DFT results

CoRh5Gd2B2 (P4/mbm) / PBE+U / largest local magnetic moment (spin contribution) 6.910 Bohr magnetons
V2GeO4F2 (Pnma), +1% biaxial strain in the (100) plane / GGA-PBEsol / largest local magnetic moment (spin contribution) 1.459 Bohr magnetons / elastic strain energy 1.010 meV atom⁻¹ / mean biaxial stress (tension positive) 1.384 GPa
Ni2SrBa2O6 (I4/mmm) / PBE+U / largest local magnetic moment (spin contribution) 1.560 Bohr magnetons
CrCoCaO4 (Pnma) / PBE+U / largest local magnetic moment (spin contribution) 2.940 Bohr magnetons
MnScSr2O5F (Pmmm), keeping the Sr2GaMnO5F lattice / HSEsol / largest local magnetic moment (spin contribution) 2.446 Bohr magnetons
CdNiCl4 (C2/m), +2.4% uniaxial strain along [010] / rVV10 / largest local magnetic moment (spin contribution) 1.496 Bohr magnetons / elastic strain energy 2.321 meV atom⁻¹ / tension-positive uniaxial stress 1.356 GPa
ReMoTe4 (P-6m2), at 1.5 GPa / LDA / largest local magnetic moment (spin contribution) 0.000 Bohr magnetons
FeSO4 (Cmcm) / GGA-PBEsol / largest local magnetic moment (spin contribution) 3.332 Bohr magnetons [experiment: ordered moment = 4.1 μB (CrVO4 type, for Fe)]
CrNiO3 (R-3) / PBE+U / largest local magnetic moment (spin contribution) 2.680 Bohr magnetons
H12CuSnN2O6 (P-1), under biaxial strain of +1.5% in the (100) plane / r2SCAN+D3(BJ) / largest local magnetic moment (spin contribution) 0.642 Bohr magnetons / elastic strain energy 0.592 meV atom⁻¹ / mean biaxial stress (tension positive) 1.395 GPa
Sb2CoNiO6 (P4mm) / HSE / largest local magnetic moment (spin contribution) 1.301 Bohr magnetons
ReCs2Cl6 (Fm-3m) / GGA-PBEsol / largest local magnetic moment (spin contribution) 2.286 Bohr magnetons
Sn3MoS8 (R-3m) / r²SCAN (remark: not the ground state) / largest local magnetic moment (spin contribution) 1.520 Bohr magnetons
V2Ta2BaO11 (R-3m) / PBE+U / largest local magnetic moment (spin contribution) 0.000 Bohr magnetons
GdPd2Ge (Pnma) / PBE+U / largest local magnetic moment (spin contribution) 6.910 Bohr magnetons
NiCuAsO4 (P2_1/c) / PBE+U / largest local magnetic moment (spin contribution) 1.800 Bohr magnetons
Cu2CeGe2 (I4/mmm) / r²SCAN / largest local magnetic moment (spin contribution) 0.881 Bohr magnetons [experiment: ordered moment = 1.04 μB (tetragonal, single crystal, for Ce, 1.5 K, neutron diffraction)]
O'3-NiNaO2 / HSE / largest local magnetic moment (spin contribution) 0.884 Bohr magnetons [experiment: ordered moment = 1 μB (monoclinic Jahn-Teller distorted layered structure, powder, for Ni, neutron diffraction)]
Mn4Se3Te (Pmm2), -2.4% [100] uniaxial strain / LDA / largest local magnetic moment (spin contribution) 3.863 Bohr magnetons
AlNdO3 (R-3c) / r²SCAN (remark: doubtful: the cell isn't fully relaxed) / largest local magnetic moment (spin contribution) 2.665 Bohr magnetons
NiTlO2 (P6_3/mmc) / r²SCAN / largest local magnetic moment (spin contribution) 1.430 Bohr magnetons
MnCdS2 (P3m1) / GGA-PBEsol (remark: not the ground state) / largest local magnetic moment (spin contribution) 4.287 Bohr magnetons
Sn2CdCuO4 (Amm2) / GGA-PBE (remark: doubtful) / largest local magnetic moment (spin contribution) 0.513 Bohr magnetons
VTi3O6 (R3) / r²SCAN / largest local magnetic moment (spin contribution) 1.950 Bohr magnetons
ZnMn3K4F12 (Im-3m) / r²SCAN / largest local magnetic moment (spin contribution) 4.610 Bohr magnetons
CrVLi2O4 (C2/m), -3% [001] uniaxial strain / GGA-PBE / largest local magnetic moment (spin contribution) 2.521 Bohr magnetons / elastic strain energy 5.813 meV atom⁻¹ / tension-positive uniaxial stress -6.719 GPa
CaGeV2O8 (C2/c) / PBE+U / largest local magnetic moment (spin contribution) 0.000 Bohr magnetons
CrCaP (I4_1md) / GGA-PBE / largest local magnetic moment (spin contribution) 3.220 Bohr magnetons
K2MgCrF6 (I4/mmm), at 5 GPa / r²SCAN / largest local magnetic moment (spin contribution) 3.730 Bohr magnetons
V3MnFeGe3 (P-31m) / GGA-PBE / largest local magnetic moment (spin contribution) 2.080 Bohr magnetons
CrMoSr3O7 (I4mm) / r²SCAN / largest local magnetic moment (spin contribution) 2.750 Bohr magnetons
Mn2SSe (P-6m2) / r²SCAN (remark: doubtful: the result may owe much to the strain of another method's geometry) / largest local magnetic moment (spin contribution) 4.116 Bohr magnetons